First-principles data

| Crystal | Space group | Case | Theory | Remark | Volume per atom [Å³ per atom] | expt. |
|---|---|---|---|---|---|---|
| cubic SrRuO3 | Pm-3m | at 12 GPa | DFT (PBEsol) | not the ground state; doubtful | 11.3 | SrRuO3 (Pnma) at ambient pressure: volume = 12.08 Å³/atom (diffraction) |
| alpha-Sn | - | uniaxial strain ε = +1.6% along [001] | PET-OMAD-S (machine-learned potential) | - | 35.0 | unstrained Sn (Fd-3m): volume = 34.19 Å³/atom (diffraction) |